DFT results

Crystal  Symmetry  Case  Functional  Atomic volume [A^3/atom]  experiment
HgAgAsO3  No. 9  -  PBEsol  14.7  -
Cs2AgBiF6  Fm-3m  -  PBEsol  20.7  -
GaTiSb  No. 43  (010) in-plane biaxial strain of +2.4%  MACE-MPA-0 (machine-learned potential)  18.7  -
VMoTi2Si4  No. 25  -  PET-OMat-S (machine-learned potential)  14.5  -
Fe2BaP2  No. 139  (100) in-plane biaxial strain of -2%  PET-OMat-S (machine-learned potential)  17.6  unstrained Fe2BaP2 (I4/mmm): volume 18.35 Å³/atom (diffraction)
AlGaAsSb  No. 156  ε_[0001] = +1.6%, uniaxial  LDA  25.3  -
L12 NiAu3  No. 221  -  PET-OMat-S (machine-learned potential)  16.2  -
Mo2LiO4  No. 227  -  MACE-MPA-0 (machine-learned potential)  13.1  -
Ti2Nb2Ni2C  I-4m2  -  PBE  13.8  -
Nb3Br8  R-3m  -  SevenNet-l3i5+D3(BJ) (machine-learned potential)  25.6  volume 25.64 Å³/atom (diffraction)
ordered In0.75Ga0.25Se  No. 156  (0001) in-plane biaxial strain of -3%  PET-OMat-S+D3(BJ) (machine-learned potential)  27.0  -
Bi2Cd  No. 191  -  PET-OMAD-S (machine-learned potential)  28.8  -